DFT results

We ran PBEsol on rutile FeF2 [P42/mnm] (+2% biaxial strain in the (001) plane, other dimensions held) and found that its largest spin moment on one atom is 3.449 μB. Experimentally, unstrained FeF2 (rutile, P42/mnm) has an ordered moment of 3.93 μB (single crystal, for Fe, high-energy nonresonant magnetic x-ray diffraction).
When LiNi3F7 [C2/c] is calculated with r2SCAN, the largest spin moment on one atom is 1.760 μB.
When PbMnI4 [R-3m] (on the lattice of PbCdI4) is calculated with HSE06, the largest spin moment on one atom is 4.553 μB.
When monoclinic CuF2 is calculated with PBE (remark: not the ground state), the largest spin moment on one atom is 0.723 μB. As measured, it has an ordered moment of 0.75 μB (monoclinic distorted rutile, for Cu, neutron powder diffraction).
When Nb3VSe4Te4 [P3m1] (+3% biaxial strain in the (10-10) plane) is calculated with PBEsol, the largest spin moment on one atom is 0.825 μB.
When Cs2Tl3VO4 [Ibam] is calculated with PBE+U, the largest spin moment on one atom is 0.000 μB.
When BaNi2PAs [P4mm] (spins ferromagnetic) is calculated with PBE, the largest spin moment on one atom is 0.234 μB.
We ran r2SCAN on Rb2LiFe3F12 [C2/m] and found that its largest spin moment on one atom is 4.270 μB.
When NaFeF3 [Cmcm] is calculated with PBE+U, the largest spin moment on one atom is 3.657 μB. When NaFeF3 (Pnma) is measured, the ordered moment is 4.242 μB (for Fe, powder neutron diffraction).
When Fe3Co2Al8 [I-43m] is calculated with PBE, the largest spin moment on one atom is 1.780 μB.
When Tm4MgHgS8 [F-43m] (on the lattice of Tm4CdHgS8) is calculated with LDA, the largest spin moment on one atom is 1.595 μB.
We ran PBE on Mn2SeTe [P-6m2] (+1% biaxial strain in the (11-20) plane) and found that its largest spin moment on one atom is 3.907 μB, its energy relative to the unstrained cell is 0.902 meV/atom and its mean in-plane stress, positive in tension is 0.945 GPa.
When WTi3O8 [Cmmm] is calculated with HSEsol, the largest spin moment on one atom is 0.413 μB.
We ran r2SCAN on BaNiC2O6 [C2/m] and found that its largest spin moment on one atom is 1.730 μB.
We ran revPBE on BaMnPSb [I4/mmm] and found that its largest spin moment on one atom is 3.140 μB.
When Na2VMo2O8 [P-1] is calculated with r2SCAN, the largest spin moment on one atom is 2.480 μB.
We ran PBE+U on Pb5ZrV4O15 [Pmm2] and found that its largest spin moment on one atom is 1.040 μB.
We ran PBE on MoSn3S8 [R-3m] (remark: not the ground state; doubtful) and found that its largest spin moment on one atom is 1.028 μB.
We ran PBEsol on siderite (FeCO3) [R-3c] (remark: not the ground state) and found that its largest spin moment on one atom is 3.450 μB. Experimentally, it has an ordered moment of 5 μB (calcite type, for Fe, neutron diffraction).
When a sheet of FeBi2Se4 (+1.5% biaxial strain in its plane) is calculated with HSE06, the largest spin moment on one atom is 3.515 μB.
We ran r2SCAN on åkermanite-type Ba2MnGe2O7 and found that its largest spin moment on one atom is 4.490 μB.
We ran LDA on MnBr2 [C2/m] (+0.8% biaxial strain in the (001) plane) and found that its largest spin moment on one atom is 4.744 μB. In the lab, unstrained MnBr2 (CdI2 type, P-3m1) shows an ordered moment of 5 μB (for Mn).
When Zn2MnFe3O8 [C2/m] is calculated with PBE+U, the largest spin moment on one atom is 4.290 μB.
We ran PBE on Zr3NbNi2 [Fd-3m] and found that its largest spin moment on one atom is 0.000 μB.